{"formula": "Be2SeS", "sg": "R3m", "xc": "DFT-r2SCAN", "magnetic moment per atom [μB per atom]": 0.00}
{"formula": "BaRh5P3", "sg": "Cmcm", "xc": "DFT-r2SCAN", "bulk modulus B0 [GPa]": 166}
{"formula": "ZrTaN", "sg": "P4/nmm", "xc": "DFT-PBEsol", "bulk modulus B0 [GPa]": 230}
{"formula": "Heusler Ni2MnSn", "sg": "Fm-3m", "xc": "DFT-r2SCAN", "magnetic moment per atom [μB per atom]": 1.11, "experimental value": "saturation moment per atom 1.05 μB (L21, spontaneous magnetisation at 4.2 or 5 K)"}
{"formula": "CaIn", "sg": "Pm-3m", "case": "(211) surface", "xc": "DFT-r2SCAN", "E_surf [J m-2]": 0.74}
{"formula": "CaLaFeMoO6", "sg": "Pc", "xc": "r2SCAN+U", "formation enthalpy [eV per atom]": -2.73}
{"formula": "X2-Y2SiO5", "sg": "C2/c", "xc": "PBE0", "computed Eg^dir [eV]": 7.21, "computed band gap including spin-orbit coupling [eV]": 7.21, "ρ [g cm⁻³]": 4.42, "formation energy with respect to competing phases [meV atom⁻¹]": -34, "experimental value": "optical gap 6.69 eV (8 K), density 4.54 g/cm³"}
{"formula": "DyFe4Si2", "sg": "Pnnm", "xc": "DFT-r2SCAN", "formation enthalpy [eV per atom]": -0.40}
{"formula": "Sr4Ti3Nb2O15", "sg": "R-3m", "xc": "DFT-HSE06", "computed energy band gap [eV]": 3.16}
{"formula": "YNi3Si3", "sg": "I4/mmm", "xc": "DFT-r2SCAN", "formation enthalpy [eV per atom]": -0.75}
{"formula": "Ti5NbC3", "sg": "C2/m", "xc": "DFT-r2SCAN", "cell volume per atom [Å³ per atom]": 13.5}
{"formula": "BaSr2Ti2O7", "sg": "I4/mmm", "xc": "the RPA on formation and cohesion (on r2SCAN's orbitals)", "remark": "from hcp Ti", "energy of formation from the elements within the RPA [eV per atom]": -3.342}
{"formula": "La2SnTe", "sg": "C2/c", "xc": "r2SCAN+rVV10", "formation enthalpy [eV per atom]": -1.43}
{"formula": "SrPrMgRuO6", "sg": "Pc", "xc": "r2SCAN+rVV10", "ρ [g cm⁻³]": 6.21, "formation energy with respect to competing phases [meV atom⁻¹]": -33}
{"formula": "Rb3CoI5", "sg": "Pnma", "xc": "r2SCAN+U+rVV10", "formation enthalpy [eV per atom]": -1.26}
{"formula": "Ag2HgTeBr2", "sg": "Cmc21", "xc": "DFT-HSE06", "computed Eg^dir [eV]": 2.05, "computed band gap including spin-orbit coupling [eV]": 1.81}
{"formula": "CaHg8 (301)", "sg": "I4/mmm", "xc": "DFT-r2SCAN", "E_surf [J m-2]": 0.33}
{"formula": "cryolite-type sodium yttrium chloride", "xc": "DFT-r2SCAN", "cell volume per atom [Å³ per atom]": 25.0, "experimental value": "volume 25.23 Å³/atom (293 K, diffraction)"}
{"formula": "Ag2MnGeS4 (213)", "sg": "I-4", "xc": "DFT-r2SCAN", "remark": "may be polar", "E_surf [J m-2]": 0.56}
{"formula": "HfTaN", "sg": "P4/nmm", "xc": "r2SCAN+DMFT at 600 K", "proportion of states on the magnetic ions at the poorer edge of the DMFT band gap, defined as 0 if the gap is absent or set by a broad band [%]": 0.00}
{"formula": "CdInPS", "sg": "R3m", "xc": "DFT-r2SCAN", "bulk modulus B0 [GPa]": 64}
{"formula": "V8Co", "sg": "R-3", "case": "(11-20) surface", "xc": "DFT-r2SCAN", "E_surf [J m-2]": 2.79}
{"formula": "Sn2SeS", "sg": "Pmc21", "xc": "r2SCAN+rVV10", "shear modulus [GPa]": 21, "elastic modulus (E) [GPa]": 51}
{"formula": "NaTeF5 (sodium pentafluorotellurate(IV))", "sg": "Pbcm", "xc": "derived from diffusion Monte Carlo on cohesion (with LDA's fixed nodes) and from the RPA on formation and cohesion (on r2SCAN's orbitals)", "cohesive energy missed by the RPA [eV per atom]": 0.11}
{"formula": "Ga4SnSb2Se", "sg": "I-42m", "xc": "r2SCAN+rVV10", "magnetic moment per atom [μB per atom]": 0.00}
{"formula": "Bi2CdO5", "sg": "Pbca", "xc": "a photovoltaic cell's simulation (drift-diffusion, with HSE06's gap and AMSET on r2SCAN's bands)", "optical-to-electrical conversion efficiency under 638 nm laser irradiation [%]": 21.6, "fill factor under 638 nm laser illumination [%]": 69, "short-circuit current per unit incident power under 638 nm laser illumination [mA/W]": 339, "open-circuit photovoltage under laser excitation at 638 nm [V]": 0.93}
{"formula": "P3N3Br3F3", "sg": "Cmc21", "xc": "r2SCAN+rVV10", "magnetic moment per atom [μB per atom]": 0.00}
{"formula": "Cd4ZnS5 (11-20)", "sg": "R3m", "xc": "r2SCAN+rVV10", "E_surf [J m-2]": 0.54}
{"formula": "Ba4GdCu3O9 (210)", "sg": "Pm-3n", "xc": "DFT-r2SCAN", "E_surf [J m-2]": 1.11}
{"formula": "AgSnF6", "sg": "P-1", "xc": "DFT-r2SCAN", "cell volume per atom [Å³ per atom]": 14.5, "experimental value": "volume 14.73 Å³/atom (diffraction)"}
{"formula": "MgPt2Si2", "sg": "P4/nmm", "xc": "DFT-r2SCAN", "formation enthalpy [eV per atom]": -0.66}
{"formula": "Th4Ge3N2 (20-3)", "sg": "C2/m", "xc": "DFT-r2SCAN", "E_surf [J m-2]": 0.96}